MgCd4O5 (I-4); hybrid DFT (HSE06); mean atomic volume 15.3 A^3/atom
SrLaO4 (Cm); DFT (r2SCAN) (remark: doubtful: a missing or small moment may come from starting with too little spin, or none; without LO-TO splitting); highest optical phonon frequency at Γ 1025 cm-1
CdSc3C (Pm-3m); DFT (r2SCAN); ΔEf -0.60 eV/atom
BaPdTe2 (I-4m2); DFT-PBEsol; elastic Debye temperature θD 187.1 K
Au3Zn2Al (Cmmm), at p = 2.5 GPa; DFT (r2SCAN); electronic DOS in a window of about ±0.2 eV centered on the Fermi energy 0.204 states/eV per atom
B2 MnPd (Pm-3m), +2.4% biaxial strain in the (001) plane; DFT-PBEsol (remark: not the ground state); net magnetization 2.21 μB/atom
Mg2TeS (Cm); DFT (r2SCAN); ΔEf -1.33 eV/atom
In5AlN6 (P31m); hybrid DFT (HSE06); calculated Eg (direct) 1.326 eV
TaW3B4 (Pmm2); PET-OMAD-S (machine-learned potential); ΔEf -0.54 eV/atom
SrMn2Sb2 (P-3m1), +2% (0001) biaxial strain, out-of-plane dimension fixed; DFT (r2SCAN) (remark: not the ground state; doubtful: it relaxed to a cell whose proportions differ from the given one's by over 8%); electronic DOS in a window of about ±0.2 eV centered on the Fermi energy 0.175 states/eV per atom; spin polarization near the Fermi level -58.69 %; largest single-site spin moment (m_max) 4.618 μ_B; E_strained − E_unstrained 7.737 meV/atom; average in-plane normal stress (+ tensile, − compressive) 2.025 GPa
Cu4SnPbTe6 (Cm); DFT (r2SCAN); mean atomic volume 29.2 A^3/atom
In4NPSbAs (I-4); hybrid DFT (HSE06) (remark: doubtful: the gap is so narrow that the bands may be inverted); me* 0.03 mₑ
post-perovskite MgGeO3 (Cmcm); r2SCAN+D3(BJ)-ATM; mean atomic volume 9.0 A^3/atom; vs observed: MgGeO3 (C2/c): volume = 10.88 Å³/atom (293 K, diffraction)
ZnFeP2O7 (P1); hybrid DFT (HSE06) (remark: doubtful: it includes the strain energy of another functional's geometry); energy relative to the composition-weighted average of Fe2P2O7 and Zn2P2O7 in their C2/m forms -68.87 meV/atom
HfSnS4 (Pnc2); rSCAN; me* 0.25 mₑ
Pb2Zn2Se3Te (R3m), in the unit cell of Cd2Zn2Se3Te; hybrid DFT (HSE06); calculated bandgap 1.01 eV
Li2ZnSc2Se4S (Cm); DFT-PBEsol; me* 1.92 mₑ
ScPt2Ag (I4/mmm); DFT-PBEsol; ΔEf -0.80 eV/atom
BaIr2B2 (Fddd); r2SCAN+SOC; electronic DOS in a window of about ±0.2 eV centered on the Fermi energy 0.207 states/eV per atom
Sr2Co2GaGe (P4mm), in the unit cell of Sr2Ir2GaGe; PBEsol+SOC; electronic DOS in a window of about ±0.2 eV centered on the Fermi energy 0.778 states/eV per atom; largest single-site spin moment (m_max) 0.382 μ_B; largest single-atom μ_orb (magnitude) 0.014 μ_B
GaAl3N4 (R-3m), (0001) in-plane biaxial strain of -3%; DFT (r2SCAN); E_strained − E_unstrained 38.20 meV/atom; average in-plane normal stress (+ tensile, − compressive) -25.01 GPa
Zn3STe2 (Cc); PET-OMAD-S (machine-learned potential); G_VRH 26.84 GPa; Young's modulus (Voigt–Reuss–Hill average) 69.39 GPa; frequency of the highest optical mode at Γ in the computed cell 295.6 cm-1; VRH Poisson's ratio 0.293; aggregate compressional wave velocity VP 4.113 km/s; polycrystalline shear wave velocity 2.227 km/s
Al2Ir (Pmmm); DFT (r2SCAN); electronic DOS in a window of about ±0.2 eV centered on the Fermi energy 0.298 states/eV per atom; direction-averaged ωp 5.160 eV
magnesium metasilicate (MgSiO3) (C2/m); DFT (r2SCAN); calculated bandgap 5.47 eV; vs observed: MgSiO3 (enstatite, Pbca): band gap = 8.8 eV (300 K, normal-incidence specular reflectance)
Al7P4As2Sb (R3m); DFT-PBEsol; bulk modulus B0 75 GPa
AlInGa4PAs5 (Pmm2); PET-MAD-S 1.6 (machine-learned potential); G_VRH 38.65 GPa; Young's modulus (Voigt–Reuss–Hill average) 96.70 GPa; frequency of the highest optical mode at Γ in the computed cell 354.9 cm-1; energy relative to the composition-weighted average of In2Ga4PAs5 and Al2Ga4PAs5 in their Pmm2 forms 5.041 meV/atom; VRH Poisson's ratio 0.251; empirically estimated Vickers hardness 5.835 GPa
YNi2Si2 (I4/mmm), (110) in-plane biaxial strain of -1%; hybrid DFT (HSE06); electronic DOS in a window of about ±0.2 eV centered on the Fermi energy 0.400 states/eV per atom; E_strained − E_unstrained 2.321 meV/atom; average in-plane normal stress (+ tensile, − compressive) -2.527 GPa
Hf3TaSe6Te2 (P2/m); vdW-DF-C09; electronic DOS in a window of about ±0.4 eV centered on the Fermi energy 0.304 states/eV per atom
AuTlBr4 (C2/m), -2.25% (010) biaxial strain, out-of-plane dimension fixed; DFT (LDA) (remark: doubtful: differences from other cells or methods may come from unequal k-meshes, smearings or other settings); lowest zone-center optical phonon frequency (negative if imaginary) 40.77 cm-1
BaAl2SiSe6 (P1), +2.4% (010) biaxial strain, out-of-plane dimension fixed; hybrid DFT (HSE06); lowest zone-center optical phonon frequency (negative if imaginary) 35.99 cm-1
HfZr2S2Se4 (P3m1), at 6 GPa; HISS; calculated Eg (direct) 1.825 eV
BaPb2Te3 (P-3m1), on the lattice of BaSn2Te3; PET-OMAD-S (machine-learned potential) (remark: without LO-TO splitting); highest optical phonon frequency at Γ 126 cm-1